Compound & Symmetry & Case & expt. & Method & Remark & Result \\
\hline
CaGa$_{4}$O$_{7}$ & C2/c, monoclinic & copper substitutional on gallium (site 2 of 2), 1 in 8 & - & r2SCAN & doubtful & calculated maximum gap around the Fermi energy 1.974 eV \\
Pb2SeTe & P4/mmm & Cl substituting for Se (site 1 of 2), 1 in 6 & undoped PbSe0.5Te0.5 (alloy, Fm-3m): band gap = 0.3 eV (300 K, optical gap) & HSE06 & - & calculated maximum gap around the Fermi energy 0.502 eV; calculated occupied-unoccupied gap 0.000 eV \\
hafnium germanate & I4$_{1}$/amd, tetragonal & - & - & HSE06 & - & calculated maximum gap around the Fermi energy 6.289 eV; calculated occupied-unoccupied gap 6.289 eV \\
CaAg$_{2}$Se$_{2}$ & P$\bar{3}$m1, trigonal & - & - & DSH & - & calculated maximum gap around the Fermi energy 1.669 eV; calculated occupied-unoccupied gap 1.669 eV \\